Calculations on AlGaO6Sc2 (space group No. 187) (at 4 GPa) with RPBE yield a calculated E_gap of 3.7 eV.

With r²SCAN+D4, we obtain for Bi2CsF8Rb (space group No. 10) a calculated E_gap of 5.2 eV.

With LAK, we obtain for N3Ru2Ta4 (space group No. 12) a calculated E_gap of 0.0 eV.

Experimentally, ClTl (Pm-3m) has a band gap of 3.2 eV (single crystal, luminescence excitation spectra). Calculations on rock-salt ClTl (space group No. 225) with HSE06@PBE yield a calculated E_gap of 2.9 eV.

Calculations on WMoSTe3 (space group P3m1) (+2.4% shear strain between [11-20] and [0001]) with PBE0 yield a calculated E_gap of 1.5 eV.

Calculations on BeCd3S2Se2 (space group P3m1) with DFT (PBE) yield a calculated E_gap of 1.0 eV.

With DFT (LDA), we obtain for spinel MgO4V2 (space group No. 227) (remark: not the ground state) a calculated E_gap of 0.0 eV.

With GLLB-SC, we obtain for O6SnSr2Ti (space group No. 87) a calculated E_gap of 5.0 eV.

As measured, SnSSe (alloy, P-3m1) has a band gap of 1.59 eV (nanostructure, diffuse reflectance). Calculations on Janus SnSSe (space group P3m1) (+0.8% biaxial strain in the (0001) plane) with GLLB-SC yield a calculated E_gap of 1.5 eV.

With HSE06@PBE, we obtain for AlLa2LuO6 (space group No. 8) a calculated E_gap of 4.8 eV.

With DFT (PBE), we obtain for SSeZn2 (space group No. 156) (+1% [11-20] uniaxial strain) a calculated E_gap of 1.3 eV.

With hybrid DFT (HSE06), we obtain for CdS2Zn (space group No. 115) (+1% [110] uniaxial strain) a calculated E_gap of 2.3 eV.

In the lab, CSi (P63mc) shows a band gap of 3.3 eV (2H, 298 K, indirect, approximate). With HSE06@PBE, we obtain for wurtzite CSi (from an initial WZ structure) a calculated E_gap of 3.2 eV.

With GW (G0W0 from PBE), we obtain for GeI3Tl (space group No. 160) a calculated E_gap of 1.4 eV.

Calculations on Nb3W2 (space group No. 69) (ε_biax = -1% in the (001) plane) with DFT (PBE) yield a calculated E_gap of 0.0 eV.

With hybrid DFT (HSE06), we obtain for O8VZr3 (space group No. 221) a calculated E_gap of 0.0 eV.